{"compound": "BiAs", "space_group": "R3m", "method": "HSEsol", "calculated bandgap energy [eV]": 0.0}
{"compound": "monoclinic SnCdO₂", "space_group": "No. 11", "system": "at p = 2 GPa", "method": "PBE0@PBE", "calculated direct gap Eg,dir [eV]": 2.199}
{"compound": "K2CuSb", "space_group": "Cmcm", "system": "-2% biaxial strain in the (001) plane", "method": "TASK", "electron effective mass [m_e]": 0.52}
{"compound": "monoclinic Ti₃TaSi₃Ge", "space_group": "No. 6", "method": "r2SCAN", "density of states within about 0.2 eV of the Fermi energy [states/eV per atom]": 0.452}
{"compound": "MoSTe", "system": "two-dimensional (2D) nanosheet", "method": "PBEsol", "remark": "doubtful", "electron affinity (EA) [eV]": 4.8}
{"compound": "monoclinic ordered InP₀.₆Sb₀.₄", "space_group": "No. 8", "method": "MACE-MPA-0 (machine-learned potential)", "bulk elastic modulus [GPa]": 53}
{"compound": "VTe₂", "system": "two-dimensional (2D) nanosheet", "method": "MACE-MPA-0 (machine-learned potential)", "lowest Γ-point phonon frequency excluding acoustic modes (imaginary reported as negative) [1/cm]": 92.39}
{"compound": "cubic Te", "space_group": "No. 221", "system": "sheared by +3.38% between the [100] and [001] axes", "method": "PET-OMat-S (machine-learned potential)", "E_strain [meV/atom]": 1.196, "stress in shear [GPa]": 0.382}
{"compound": "trigonal Al₂ScN₃", "space_group": "No. 156", "method": "PBEsol", "static εr": 10}
{"compound": "tetragonal CdSnPbSe₃", "space_group": "No. 107", "system": "at p = 4 GPa", "method": "PBEsol", "calculated bandgap energy [eV]": 0.0}
{"compound": "ZnSe", "method": "r2SCAN", "melting temperature [K]": 1616, "experimental value": "melting point = 1515 °C (zinc blende)"}
{"compound": "Ni3CuBi2", "space_group": "P-6m2", "method": "MACE-MPA-0 (machine-learned potential)", "E_f [eV per atom]": 0.3}
{"compound": "NbCu", "space_group": "R-3m", "method": "PBE", "E_f [eV per atom]": 0.2}
{"compound": "trigonal Ga₆N₂As₃Sb", "space_group": "No. 156", "method": "PET-MAD-S 1.6 (machine-learned potential)", "lowest Γ-point phonon frequency excluding acoustic modes (imaginary reported as negative) [1/cm]": 36.30}
{"compound": "cubic perovskite ZrPbO₃", "method": "PBEsol", "remark": "without LO-TO splitting", "highest Γ-point phonon frequency [1/cm]": 551}
{"compound": "Hf3Ge3N8", "space_group": "R3", "method": "PBEsol", "electron effective mass [m_e]": 0.32}
{"compound": "tetragonal Ti₂PbBaO₆", "space_group": "No. 99", "method": "PBE", "remark": "doubtful: it relaxed to a cell whose proportions differ from the given one's by over 8%", "E_f [eV per atom]": -2.7}
{"compound": "NbTaC2", "space_group": "P4/mmm", "system": "on the lattice of ZrTaC2", "method": "PET-OMAD-S (machine-learned potential)", "GH [GPa]": 125.4, "Young's modulus (Voigt–Reuss–Hill average) [GPa]": 318.1, "elastic constant C11 [GPa]": 385.6, "elastic constant C12 [GPa]": 180.6, "elastic constant C13 [GPa]": 114.3, "elastic constant C33 [GPa]": 472.7}
{"compound": "Ta2ZnSn", "space_group": "Pmmm", "system": "+0.8% biaxial strain in the (001) plane", "method": "SCAN", "remark": "doubtful", "mean Fermi speed [10⁵ m/s]": 4.718}
{"compound": "orthorhombic Co₇Fe", "space_group": "No. 35", "system": "-1% uniaxial strain parallel to [010]", "method": "PBE", "maximum distance from Co to its first-shell neighbors [angstrom]": 2.508, "mean transverse normal strain [%]": 0.225}
{"compound": "rock salt AgCl", "space_group": "No. 225", "method": "revPBE+D3(BJ)", "remark": "without LO-TO splitting", "highest Γ-point phonon frequency [1/cm]": 136, "experimental value": "highest zone-centre phonon = 105 cm⁻¹ (290 K, far-infrared reflection)"}
{"compound": "Sn₃Ge₅S₄Se₄", "system": "two-dimensional (2D) nanosheet, +2% in-plane biaxial strain", "method": "PBEsol", "remark": "doubtful", "ionization potential [eV]": 4.9}
{"compound": "orthorhombic AlInIr₂Sc₄", "space_group": "No. 47", "method": "PW91", "density of states within about 0.2 eV of the Fermi energy [states/eV per atom]": 0.562}
{"compound": "Mn2FeCo3Ni6", "space_group": "Pmm2", "method": "r2SCAN", "net magnetic moment μ [μ_B/atom]": 1.6}
{"compound": "orthorhombic SiSe₂", "space_group": "No. 72", "method": "r²SCAN+D3(BJ)", "directionally averaged hole effective mass (harmonic mean) [m_e]": 1.301}
{"compound": "monoclinic Pb₂Sn₂SeTe₃", "space_group": "No. 6", "method": "PBEsol", "electron effective mass [m_e]": 0.18}
{"compound": "rutile SnO2", "space_group": "P42/mnm", "system": "+1.5% biaxial strain in the (001) plane, other dimensions held", "method": "PET-MAD-S 1.6 (machine-learned potential)", "lowest Γ-point phonon frequency excluding acoustic modes (imaginary reported as negative) [1/cm]": 120.8}
{"compound": "tetragonal Ga₃Os", "space_group": "No. 136", "method": "vdW-DF-cx", "directionally averaged hole effective mass (harmonic mean) [m_e]": 0.365}
{"compound": "In3AlN4", "space_group": "Pm", "system": "-0.75% biaxial strain in the (100) plane", "method": "r2SCAN", "electron effective mass [m_e]": 0.11}
{"compound": "A15 V₃Si", "space_group": "No. 223", "method": "r2SCAN", "length of lattice vector a [angstrom]": 4.682, "crystal density [g/cm3]": 5.853, "average distance from each atom to its closest neighbor [angstrom]": 2.410, "smallest first-neighbour distance of vanadium [angstrom]": 2.341, "maximum distance from V to its first-shell neighbors [angstrom]": 2.867, "experimental value": "a = 4.721 Å (A15 (beta-W type), X-ray diffraction), density = 5.67 g/cm³ (A15, fast-neutron irradiated, hydrostatic weighing)"}
{"compound": "tetragonal Zn₂NiPd", "space_group": "No. 123", "method": "SevenNet-0 (machine-learned potential)", "E_f [eV per atom]": -0.4}
{"compound": "trigonal Ge₂Ga₂Te₅", "space_group": "No. 164", "system": "-1% biaxial strain parallel to (0001)", "method": "rev-vdW-DF2", "remark": "doubtful", "density of states within about 0.2 eV of the Fermi energy [states/eV per atom]": 0.398, "E_strain [meV/atom]": 1.475}